Compound & Space group & Case & Method & Remark & Result & expt. \\
\hline
magnesium tin zinc oxide (MgSnZnO₃) & P4mm & - & rev-vdW-DF2 & - & volume per atom 16 Å^3/atom & - \\
cobalt palladium antimonide (Co₆Pd₁₄Sb₇) & R-3 & - & PBE & - & volume per atom 16 Å^3/atom & - \\
WTiO4 & I-4m2 & +2% biaxial strain in the (001) plane & PET-MAD-S 1.6 (machine-learned potential) & without LO-TO splitting & highest Γ-point phonon frequency 574 1/cm & - \\
TiWN2 & P3m1 & - & PBE & - & volume per atom 12 Å^3/atom & - \\
ordered Mg₀.₃₇₅Zn₀.₆₂₅O & Pm & - & r2SCAN & - & hole effective mass (harmonic mean over directions) 0.958 mₑ & - \\
ordered AgTa₀.₅Nb₀.₅O₃ & R3 & at 6 GPa & HSEsol & - & computed bandgap 2.7 eV & - \\
iridium cobalt silicide (IrCo₃Si₄) & R3 & - & PBE & - & volume per atom 12 Å^3/atom & - \\
Mg3CdF8 & P2/m & - & SevenNet-l3i5 (machine-learned potential) & - & enthalpy of formation -3.2 eV per atom & - \\
ordered Ge₀.₁Si₀.₉ & Cm & at 1.5 GPa & GFN1-xTB (tight binding) & - & hole effective mass (harmonic mean over directions) 0.282 mₑ & - \\
La2CdS4 & Fd-3m & - & MACE-MPA-0 (machine-learned potential) & without LO-TO splitting & highest Γ-point phonon frequency 293 1/cm & - \\
LaV12B6 & R-3m & - & PBE & - & maximum local spin moment 0.000 μB & - \\
defect chalcopyrite cadmium indium telluride & - & - & PBE & without LO-TO splitting & highest Γ-point phonon frequency 163 1/cm & CdIn2Te4 (I-42m): highest zone-centre phonon 169 cm⁻¹ (infrared reflectivity) \\
ordered In₀.₅Ga₀.₅P₀.₅Sb₀.₅ & P3m1 & +2.4% (0001) biaxial strain, out-of-plane dimension fixed & r2SCAN & doubtful: the gap is so narrow that the bands may be crossed or inverted & computed E_g^dir 0.116 eV & - \\
strontium dioxide & I4/mmm & - & optB88-vdW & - & volume per atom 14 Å^3/atom & volume 13.76 Å³/atom (diffraction) \\
indium gallium aluminum nitride (In₃GaAl₂N₆) & P3m1 & uniaxial [0001] strain of -3% & HSE06@PBE & - & computed bandgap 1.4 eV & - \\
calcium cadmium arsenide (CaCd₂As₂) & P-3m1 & - & PBE & - & lattice parameter a 4.452 Å; lattice parameter c 7.228 Å; mass density 5.552 g cm⁻³; average distance from each atom to its closest neighbor 2.807 Å & a = 4.391, c = 7.184 Å (diffraction), density 5.74 g/cm³ (CaAl2Si2 type, X-ray density, X-ray diffraction) \\
Sr2RuHfO6 & I4/m & - & LDA & - & electronic density of states near the Fermi level (within about 0.2 eV) 0.327 states/eV per atom; spin polarization near the Fermi level -57.20 %; maximum local spin moment 1.334 μB & - \\
ordered MnS₀.₅Te₀.₅ & Pm & +1.5% strain along [100], no Poisson relaxation & PBEsol & - & magnetization M 0.0 μB/atom & - \\
AlN & - & sheet & PBE & - & ionization energy 5.3 eV & - \\
lead zirconium tin oxide (Pb₂ZrSnO₆) & P4mm & P4mm ordered phase, 33% dissimilar pairs & PET-OMat-S (machine-learned potential) & - & energy per atom referenced to the I4mm atomic arrangement 9.640 meV atom⁻¹ & - \\
zirconium disulphide & P4₂/nmc & - & LDA (VWN) & doubtful: it includes the strain energy of another functional's geometry & total energy with respect to the P21/c structure 170.8 meV atom⁻¹ & - \\
ordered Ta₀.₅Nb₀.₅As₀.₅P₀.₅ & Cm & uniaxial [010] strain of +2.4% & r2SCAN & - & volume per atom 17 Å^3/atom & - \\
VSnSe₃S & - & two-dimensional structure, +1.6% in-plane biaxial strain & RPBE & - & magnetization M 0.1 μB/atom & - \\
Sr2PdAu3Ge4 & I212121 & - & r2SCAN & - & mass density 9.185 g cm⁻³; average distance from each atom to its closest neighbor 2.728 Å; lattice parameter a 6.372 Å; lattice constant b 10.31 Å; lattice parameter c 12.80 Å & - \\